Within r²SCAN, a (110) slab of MoNi2Cu [P4/mmm, no. 123] (7.3 Å film) (remark: doubtful) is found to have a density of states N(E) averaged over approximately E_F ± 0.2 eV of 0.821 states/eV per atom. Neutral antisite Ga on the Al sublattice (next to 3 P and 1 Sb) in Ga4Al2P3Sb3 [P3m1, no. 156] (36-atom cell, from the pure elements) was studied in HSE (remark: doubtful: it includes the strain energy of another functional's geometry), where its E_f equals 0.4 eV. Within rev-vdW-DF2, In2Sb2Ga2Te9 [C2/m] is found to have an enthalpy of formation of -0.2 eV/atom. Within vdW-DF-cx, SrVZnF6 [P312] is found to have a net spin moment of 0.3 Bohr magnetons per atom. Within HSE, a (11-20) slab of TaNb2WC4 [R3m, no. 160] (7.8 Å film) is found to have a calculated electronic band gap of 0.0 eV. Within PET-OMAD-S (machine-learned potential), IrRh2Zn [I-4m2, no. 119] is found to have an elastic stiffness coefficient c44 of 158.5 GPa, a Poisson's ratio (Voigt–Reuss–Hill average) of 0.278, a longitudinal wave speed c_L in a polycrystal of 5.339 km s⁻¹, a transverse acoustic velocity v_T in polycrystalline form of 2.960 km s⁻¹ and an elastic Debye temperature θ_D of 412.0 K. Within r²SCAN, a two-dimensional crystal of ordered PtSe1.5Te0.5 [P2/m, no. 10] (2 layers) is found to have an E_vac − E_F of 5.0 eV. ZrAuGa [Pnma, no. 62] was studied in r²SCAN, where its enthalpy of formation equals -0.7 eV/atom. Within BEEF-vdW, a neutral Ti vacancy in B2 BeTi (64-atom cell, Be-rich) (remark: doubtful) is found to have an E_f of 2.3 eV. The (11-20) surface of V4ZnC2S [P-6m2] (4.5 Å film) was studied in GGA-PBEsol, where its E_vac − E_F equals 4.3 eV. Within r²SCAN, neutral O at an interstitial site in La4Pt [I4/m, no. 87] (25-atom cell) is found to have a maximum host-atom displacement Δr_max of 0.369 Å. Within HSEsol, a (10-10) slab of La3Pt2NiSn3 [P-62m, no. 189] (6.6 Å film) is found to have a calculated electronic band gap of 0.0 eV. LuScC3N6 [R3, no. 146] was studied in GGA-PBEsol, where its average volume per atom equals 14 A^3/atom. TiMn2Ge [Fm-3m, no. 225] was studied in r²SCAN (remark: doubtful), where its lattice constant a equals 6.070 Å. Si incorporated on the Sb sublattice in ordered Ga0.5Al0.5Sb [C222, no. 21] (1 in 16) was studied in GGA-PBEsol, where its substitution energy equals 0.4 eV. Neutral antisite Ca on the Pb sublattice in CaPb4S5 [I4/m, no. 87] (40-atom cell, from the pure elements) was studied in r²SCAN, where its E_f equals -3.5 eV. Within GGA-PBEsol, a neutral Pd vacancy (next to 1 Au, 8 Pd and 3 Sn) in Pd8AuSn2 [Immm, no. 71] (33-atom cell) is found to have a density of states N(E) averaged over approximately E_F ± 0.4 eV of 0.466 states/eV per atom. Within r²SCAN+rVV10, a (100) slab of Sc3PdGe3 [C2/m, no. 12] (9.5 Å film) is found to have an E_vac − E_F of 3.8 eV. Within GGA-PBEsol, a (001) slab of Zr2RhAu6 [C2/m, no. 12] (6.2 Å film) is found to have an E_vac − E_F of 4.8 eV. Within HSE, a (001) slab of CsNaZnS2 [C2/c, no. 15] (8.2 Å film) is found to have an average distance from each atom to its closest neighbor of 2.608 Å, a geometric slab thickness excluding atomic radii of 7.159 Å and a minimum distance between any two atoms of 2.186 Å. Within PBEsol+SOC, Gd substituting for La in BaLaAlS4 [P21/m] (1 in 4) is found to have a net spin magnetization integrated over the cell of 6.954 Bohr magnetons, a largest atomic spin magnetic moment of 6.734 Bohr magnetons and a largest orbital moment magnitude on any atom of 0.038 Bohr magnetons. Within HSE06+D3(BJ), a two-dimensional crystal of ordered Hf0.6Ti0.4S2 [C2/m, no. 12] (1 layer) is found to have an E_vac − E_VBM of 6.7 eV. Within GW (G0W0 from r²SCAN), Zr12Si4O31F [Cm, no. 8] is found to have a calculated largest gap near E_F of 4.471 eV and a calculated electronic gap between occupied and empty levels of 0.974 eV. The (010) surface of AgGaS2 [Pna21] (4.0 Å film) was studied in HISS, where its calculated direct band gap equals 4.036 eV. In experiments on AgGaS2 (Pna21), the band gap is 2.7 eV (nanostructure, 295 K, optical absorption). LaFeSi3 [I4mm, no. 107] was studied in PBEsol+SOC, where its calculated electronic band gap equals 0.0 eV. Within AM05, Co substituting for Pt (next to 3 In and 9 Pt) in Pt5In [P-62m] (20% Co) is found to have a density of states N(E) averaged over approximately E_F ± 0.4 eV of 1.024 states/eV per atom, a spin polarisation near the Fermi level of -49.34 %, a net spin magnetization integrated over the cell of 2.119 Bohr magnetons and a largest atomic spin magnetic moment of 1.758 Bohr magnetons. V2CrCo [P4/mmm] was studied in r²SCAN (remark: doubtful), where its density of states N(E) averaged over approximately E_F ± 0.4 eV equals 0.764 states/eV per atom, its spin polarisation near the Fermi level equals 63.97 % and its largest atomic spin magnetic moment equals 1.257 Bohr magnetons. A (110) slab of Ta2Nb2CrN5 [I4mm, no. 107] (4.3 Å film) was studied in GGA-PBEsol (remark: not the ground state), where its E_vac − E_F equals 3.4 eV. Within r²SCAN, AgCdGaTe2Se [Cc, no. 9] is found to have an electron effective mass m* of 0.07 m0. Within r²SCAN+SOC, a (001) slab of titanium diselenide [Fd-3m, no. 227] (10.0 Å film) is found to have an electron affinity of 5.6 eV. Within N12-SX, Ba2NiB2O6 [C2/m, no. 12] is found to have a largest atomic spin magnetic moment of 1.757 Bohr magnetons. Within MACE-MPA-0 (machine-learned potential), N incorporated on the C sublattice (next to 2 Ta and 4 Ti) in Ti5Ta3C4 [Cm, no. 8] (1 in 8) is found to have a substitution energy of -1.3 eV.